* HgZnTe2 in I-42d, at 3 GPa: r²SCAN (remark: without LO-TO splitting) highest zone-center phonon 200 cm-1
* TiF<sub>2</sub>Cl<sub>2</sub> in P2/c, no. 13, at 4.5 GPa: optPBE-vdW computed smallest direct gap 2.558 eV
* Cs<sub>2</sub>Y<sub>2</sub>MgZnSe<sub>6</sub> in Amm2, no. 38: GGA-PBEsol computed smallest direct gap 2.281 eV
* MoRh2 in Cmcm: MACE-MPA-0 (machine-learned potential) lowest optical phonon at the zone centre (negative if imaginary) 98.15 cm⁻¹
* Ti2CO in P4/mmm: HSE06 (remark: without LO-TO splitting) highest zone-center phonon 604 cm-1
* Ti<sub>3</sub>Au<sub>2</sub>Ga in P4/mmm, no. 123: optB88-vdW computed band gap 0.0 eV
* La<sub>2</sub>Zn<sub>3</sub>Hg<sub>3</sub>Si<sub>2</sub> in C2, no. 5: GGA-PBEsol density of states within about 0.4 eV of the Fermi level 0.290 states/eV per atom, shear modulus (Hill average) 48.12 GPa, Young's modulus (Hill average) 121.4 GPa, highest zone-centre vibration of the computed cell 337.5 cm⁻¹, energy of mixing from LaZn3Si and LaHg3Si in the I4mm structure -17.94 meV/atom, Poisson's ratio (Hill average) 0.261
* Ge<sub>3</sub>Pb<sub>6</sub>C in R3m, no. 160: BEEF-vdW density of states within about 0.2 eV of the Fermi level 0.258 states/eV per atom
* V10AgAu in C2/m: GGA-PBEsol density 8.292 g/cm³, mean distance to the nearest neighbour 2.508 Å, lattice constant a 6.133 Å, lattice constant b 8.678 Å, lattice constant c 6.314 Å, β of the conventional cell 104.0 °
* Rb<sub>2</sub>TeO<sub>4</sub> in I4/mmm, no. 139: r²SCAN (remark: doubtful: two programs disagree under PBEsol) lattice thermal conductivity along the c axis at 300 K 1.756 W/(m K)
* FrKBr2 in R-3m: PET-MAD-S 1.6+D3(BJ) (machine-learned potential) lowest optical phonon at the zone centre (negative if imaginary) 35.34 cm⁻¹
* Cu<sub>2</sub>HgGeS<sub>2</sub>Te<sub>2</sub> in Fmm2, no. 42: r²SCAN (remark: without LO-TO splitting) highest zone-center phonon 315 cm-1
* K<sub>2</sub>CdFCl<sub>3</sub> in Immm, no. 71: r2SCAN+D3(BJ) computed band gap 4.3 eV
* Al4P3As in P-4m2, -0.8% uniaxial strain along [100]: LDA computed band gap 1.2 eV
* Si3P4 in Fd-3m: r²SCAN highest zone-centre vibration of the computed cell 456.7 cm⁻¹
* Ga2BrCl in Amm2: LDA (remark: doubtful: it relaxed to a cell whose proportions differ from the given one's by over 8%) highest zone-centre vibration of the computed cell 319.2 cm⁻¹
* CrAuSe<sub>4</sub> in P2/m, no. 10: HSE03 largest spin moment on one atom 3.131 μB
* Si2STe3 in Cm: rVV10 volume 33 Å³/atom
* NbRh<sub>2</sub>Sn in I4/mmm, no. 139: rSCAN density of states within about 0.4 eV of the Fermi level 0.611 states/eV per atom
* LiNbRhTl in F-43m, no. 216: GGA-PBEsol computed smallest direct gap 0.992 eV
* Ba<sub>2</sub>AlTaO<sub>6</sub> in Fm-3m, no. 225: HSEsol+SOC computed band gap 5.1 eV
* SrAg<sub>2</sub>GaSi in C2, no. 5: r²SCAN lattice constant a 6.221 Å, lattice constant b 11.03 Å, lattice constant c 4.260 Å, density 6.247 g/cm³, mean distance to the nearest neighbour 2.734 Å, mean distance from Si to its 8 nearest neighbours 2.882 Å
* Ga5Sb3Se3 in Pmm2, on the lattice of Al5Sb3Se3: HSE06 computed band gap 0.8 eV
* ordered Ge<sub>0.3</sub>Si<sub>0.7</sub> in R3m, no. 160, +0.75% biaxial strain in the (0001) plane: r²SCAN (remark: without LO-TO splitting) highest zone-center phonon 498 cm-1 [measured: Ge0.3Si0.7 (alloy, Fd-3m): highest zone-centre phonon = 499 cm⁻¹ (film, Raman)]